rutile-type zirconia, (001) facet, 4.8-Å-thick slab
functional: HSE06@PBE
ionization energy: 5.90 eV

orthorhombic BN (boron nitride) [Fmm2, #42], nanosheet, 3 layers thick
functional: HSE06@PBE
ionization energy: 6.51 eV

AlBN2 [Pmc21], (010) surface, 15.1 Å film
functional: r2SCAN
ionization energy: 5.39 eV

α-cristobalite germanium dioxide [P41212, #92], (001) facet, 7.2-Å-thick slab
functional: HSE06@PBE
ionization energy: 9.39 eV

orthorhombic Sb2Se3 (antimony selenide) [Pnma, #62], nanosheet, thickness 1 layer
functional: LDA
ionization energy: 5.41 eV
observed: Sb2Se3 (orthorhombic, Pbnm setting, Pnma): ionisation energy = 5.13 eV ((100) face, XPS valence band edge and secondary electron cut-off)

tetragonal Al5P4As [I-4, #82], (100) facet, 13.1-Å-thick slab
functional: PBEsol
ionization energy: 5.11 eV

tetragonal CaWO4 (calcium tungstate) [I41/a, #88], (001) facet, 5.8-Å-thick slab
functional: PBEsol
ionization energy: 7.37 eV

AlGa3Te2SeS, nanosheet
functional: HSE06
remark: doubtful
ionization energy: 5.28 eV